Computed values

HSE06 gives RbAuInCl6 [#5] a maximum magnitude of the atomic-sphere moment μ(Au) of 0.48 Bohr magnetons and a maximum magnitude of the atomic-sphere moment μ(Cl) of 0.11 Bohr magnetons. HSE06 gives BaTh(PO4)2 [#5] a calculated smallest valence-to-conduction band separation at the same k-point of 7.23 eV, a calculated band-gap energy (incl. SOC) of 7.16 eV and a calculated min. direct gap (incl. SOC) of 7.26 eV. r2SCAN gives SmZn2Al2 [#139] (remark: metallic, and in good metals electrons carry most of the heat) a K/μ of 1.54, a longitudinal speed of sound of 5.23 km s⁻¹, a transverse sound velocity of 3.09 km s⁻¹, a mean sound velocity vm of 3.42 km s⁻¹, a θ_Debye of 384 K and a κ_min of 0.90 W/(m K). r2SCAN predicts that Y2Pt3P [#69] has a real part of the dielectric function at 633 nm of -3.0 and an absorptive part ε2 of the complex permittivity for 633 nm light of 18. HSE06 gives LiCd2MoF8 [#65] a maximum magnitude of the atomic-sphere moment μ(Mo) of 1.76 Bohr magnetons. r²SCAN+U gives Hg3MoSe2F6 [#2] (remark: Some of its fitted couplings may be false, so none of these values can be relied on) a mean local plus induced spin moment per Mo atom of 2 Bohr magnetons. HSE06 gives Cu2CdSnSe2S2 [#5] a calculated smallest valence-to-conduction band separation at the same k-point of 0.86 eV, a calculated band-gap energy (incl. SOC) of 0.83 eV and a calculated min. direct gap (incl. SOC) of 0.83 eV. r2SCAN gives TaNb14Rh [Cmmm] an electronic density of states N(EF) with SO coupling of 1.15 per eV per atom and a cohesive energy with SOC of 6.43 eV atom⁻¹. r2SCAN predicts that La6Ni4RuAl3Sn [#187] has a 5d orbital population per La atom (occupied states) of 2.3, an occupied La 5d band center relative to the Fermi level of -1.97 eV, a 4f orbital population per La atom (occupied states) of 0.2, an occupied La 4f band center relative to the Fermi level of -1.54 eV, a 3d orbital population per Ni atom (occupied states) of 8.9 and an occupied Ni 3d band center relative to the Fermi level of -1.84 eV. r2SCAN gives Ta4CuB [#124] a calculated band gap of 0.0 eV. r²SCAN+rVV10 gives Ba5SnBi2 [Pnma] an average QTAIM charge of Ba of 1.16 e, an average QTAIM charge of Sn of -2.07 e and an average QTAIM charge of Bi of -1.87 e. r2SCAN gives Sr2MnS2F2 [#115] an energy separation to the next valence band of the same spin of 0.04 eV. r2SCAN gives LaNi3Cu2 [#65] an interband ε2 at 0.5 eV of 51, an interband ε2 at 0.75 eV of 53, an interband ε2 at 1 eV of 45, an interband ε2 at 1.25 eV of 39, an interband ε2 at 1.5 eV of 35 and an interband ε2 at 2 eV of 23. r²SCAN+U predicts that PbV(PO4)2 [#12] has a hole mass along the b-axis of 4.0 m_0 and a mh* (6° from c) of 8.8 m_0. r2SCAN predicts that Hf2Ru5SiB2 [P4/mbm] has a volume-specific absorption cross-section σ_abs/V of a small sphere in H₂O (400–700 nm) of 7.8 μm²/μm³ and a volume-specific absorption cross-section σ_abs/V of a small sphere in H₂O (700–1350 nm) of 5.4 μm²/μm³. r2SCAN gives Pt2ZnAl [#123] a volume-specific absorption cross-section σ_abs/V of a small sphere in H₂O (400–700 nm) of 19 μm²/μm³ and a volume-specific absorption cross-section σ_abs/V of a small sphere in H₂O (700–1350 nm) of 6.1 μm²/μm³. r2SCAN gives Pd5Ga3 [#55] a volume of 15 A^3/atom. In the lab, it shows a volume of 14.35 Å³/atom (diffraction). r²SCAN+rVV10 gives K3IrCl7 [#8] a CBM effective mass of 16.00 m_0. r²SCAN shifted to the HSE06 gap gives KCuHfF7 [#63] an E_onset (direct absorption, α = 1/μm) of 5.03 eV, a calculated optical absorption onset relative to Eg of 0.01 eV, an E_onset (direct absorption, α = 10/μm) of 6.11 eV, an α_direct at λ = 589 nm of 0.00 per μm and an ideal solar conversion efficiency of a 0.5 micron thick PV cell without phonon-assisted absorption of 0.0 %. r²SCAN+U+rVV10 predicts that TlMnBr3 [#62] has a hole mass along the b-axis of 0.93 m_0, an a-axis hole effective mass of 2.1 m_0 and a c-axis hole effective mass of 2.7 m_0. r2SCAN predicts that Ba2Ag2Zn [#12] has a 11 component of the elastic stiffness tensor in Voigt notation of 36.6 GPa, a 12 component of the elastic stiffness tensor in Voigt notation of 20.8 GPa, a 13 component of the elastic stiffness tensor in Voigt notation of 19.8 GPa, a 22 component of the elastic stiffness tensor in Voigt notation of 45.1 GPa, a 23 component of the elastic stiffness tensor in Voigt notation of 21.8 GPa and a 33 component of the elastic stiffness tensor in Voigt notation of 40.2 GPa. r2SCAN predicts that Rh2PdZn9 [#123] has an electric field gradient Vzz at Pd of -0.23 ×10²¹ V/m², an EFG asymmetry parameter η at the Pd site of 0.00, a magnitude of CQ(Pd) of 3.59 MHz and a maximum palladium nuclear quadrupole resonance (NQR) frequency of 1.08 MHz. r²SCAN+rVV10 predicts that RbK3Br4 [Cmmm] has a formation energy per atom of -2.0 eV atom⁻¹. r2SCAN predicts that Zr2CoIr2CuAl2 [#115] has a distance between the nearest cobalt and aluminum atoms of 2.70 Å, a distance between the nearest iridium and aluminum atoms of 2.70 Å, a distance between the nearest zirconium and cobalt atoms of 2.71 Å, a distance between the nearest zirconium and iridium atoms of 2.71 Å and a distance between the nearest zirconium and copper atoms of 2.72 Å. r²SCAN+rVV10 gives C18H14ClNO3 [#4] a 2p orbital population per N atom (occupied states) of 3.2, a N 2p-band center vs. VBM (occupied states) of -5.53 eV, a 3p orbital population per Cl atom (occupied states) of 5.0 and a Cl 3p-band center vs. VBM (occupied states) of -3.23 eV. r²SCAN + SOC predicts that LaAgTa2O7 [I-4m2] has a valence-band spin splitting Δv of 50 meV, a valence-band linear Rashba/Dresselhaus spin-splitting coefficient of 0.22 eV Å and a spin splitting of the conduction band of 0.00 meV. r²SCAN+rVV10 predicts that K2Er2NpSe6 [C2/m] has a CBM effective mass of 6.10 m_0. r2SCAN gives Li2Cd2TeO6 [C2/m] a formation energy relative to the convex hull of 67 meV per atom, a cohesive energy (E_coh) of 3.75 eV atom⁻¹, a calculated density of 5.52 g/cm3 and a formation enthalpy with spin-orbit coupling of -1.505 eV atom⁻¹. r2SCAN gives Ni3Cu [R-3m] a m(Ni) of 0.58 Bohr magnetons. r2SCAN predicts that Ca2Rh2Si [#15] has an interband ε2 at 0.5 eV of 46, an interband ε2 at 0.75 eV of 30, an interband ε2 at 1 eV of 24, an interband ε2 at 1.25 eV of 22, an interband ε2 at 1.5 eV of 18 and an interband ε2 at 2 eV of 17. r2SCAN predicts that Sc8P3Te4Se [R-3m] has an interband ε2 at 3 eV of 7.2 and an interband ε2 at 5 eV of 9.0. r2SCAN predicts that Ba3Zn2In2 [C2/m] has a bulk modulus K of 25 GPa.